DFT results

According to GW (G0W0@PBE), rock-salt LiBr (#225) has a computed band-gap energy of 7.44 eV. Experimentally, LiBr (Fm-3m) has a band gap of 7.6 eV. At the PET-MAD-S 1.6 (machine-learned potential) level, LiAgTaNbO6 (#146) (-1% strain applied along the [1-100] axis) shows an E(ε) − E(0) of 0.604 meV atom⁻¹ and a uniaxial stress σ (positive in tension) of -1.710 GPa. According to LDA, zinc-blende InP (F-43m) (+1% biaxial strain in the (001) plane) has a lowest Γ-point phonon frequency excluding acoustic modes (imaginary reported as negative) of 302.7 cm⁻¹. According to GLLB-SC, Mg2TiGeO6 (#146) (biaxially strained by -2% in the (0001) plane) has a computed band-gap energy of 5.94 eV. According to r²SCAN+D3(BJ), PbCuS2 (#123) has a DOS within ~0.2 eV of EF of 0.554 states/eV per atom and a ⟨vF⟩ of 5.033 10⁵ m/s. According to r²SCAN, a free-standing 2D crystal of CoPd5I2 has a DOS within ~0.2 eV of EF of 0.824 states/eV per atom, a spin polarization near the Fermi level of -46.67 % and a maximum site-projected spin moment of 2.468 μB. According to r²SCAN+rVV10, Ge2SSe (#166) has a lowest Γ-point phonon frequency excluding acoustic modes (imaginary reported as negative) of -123.7 cm⁻¹. According to GGA-PBE, Sc4GeAlC2 (#187) has a formation energy of -0.58 eV per atom. According to PBE+SOC, a sheet of TaSe2 (-1% biaxial strain in its plane) has a DOS within ~0.2 eV of EF of 0.727 states/eV per atom. According to rSCAN, ZrNi2 (Fd-3m) has a DOS within ~0.2 eV of EF of 0.938 states/eV per atom. According to r²SCAN, HfTi3O8 (#65) (biaxially strained by -3% in the (100) plane) has an effective mass of electrons of 0.79 m_0. At the HSE06 level, cubic double perovskite ScPb2SbO6 (biaxially strained by +4.5% in the (001) plane) shows a computed lowest direct bandgap of 3.264 eV. According to GGA-PBEsol, AuInO2 (#166) (-1% strain applied along the [11-20] axis) has a DOS within ~0.2 eV of EF of 0.167 states/eV per atom, a ⟨vF⟩ of 1.951 10⁵ m/s, an E(ε) − E(0) of 0.658 meV atom⁻¹ and a uniaxial stress σ (positive in tension) of -1.225 GPa. At the SevenNet-l3i5 (machine-learned potential) level, PdCo3Ge2Si2 (Pm) (remark: doubtful: it relaxed to a cell whose proportions differ from the given one's by over 8%) shows an incompressibility of 145 GPa. At the WC level, HfSiO4 (#187) (biaxially strained by +2% in the (10-10) plane) shows a computed band-gap energy of 4.83 eV. As measured, unstrained HfSiO4 (amorphous) has a band gap of 6.0 eV. According to PET-MAD-S 1.6+D3(BJ) (machine-learned potential), MgHg4SSe4 (#44) (remark: without LO-TO splitting) has an ω_max(Γ) of 343 cm⁻¹. According to PET-OMat-S (machine-learned potential), Be3ZnSSe3 (R3m) has a cell volume per atom of 18.1 Å³/atom. According to BLYP, Hf3ZrO8 (#115) (+1.6% biaxial strain parallel to (100), zero out-of-plane strain) has a harmonic mean of the directional hole effective masses of 1.264 m_0. According to vdW-DF-C09, MnSbS3 (#148) (-2.4% biaxial strain parallel to (0001), zero out-of-plane strain) has a maximum site-projected spin moment of 2.476 μB. According to GGA-PBEsol, CsCl-type CoFe (biaxially strained by -2.4% in the (001) plane) has a total magnetic moment per atom of 2.20 μB/atom. Measurements on unstrained CoFe (Pm-3m) find a saturation moment per atom of 2.4 μB (nearly complete atomic order). According to GGA-PBE, La3Ti2FeO9 (#123) (at a pressure of 16 GPa) has a computed band-gap energy of 0.00 eV. At the r²SCAN level, PbZr3O4F6 (#225) (at a pressure of 16 GPa) (remark: without LO-TO splitting) shows an ω_max(Γ) of 715 cm⁻¹. According to HSE06@PBE, vacancy-ordered double perovskite Cs2SnCl6 (Fm-3m) (at 1 GPa) has a computed band-gap energy of 3.93 eV. Experimentally, Cs2SnCl6 (vacancy-ordered double perovskite, Fm-3m) at ambient pressure has a band gap of 3.9 eV. At the PET-OMat-S (machine-learned potential) level, MoIrO6 (#123) shows a cell volume per atom of 13.7 Å³/atom.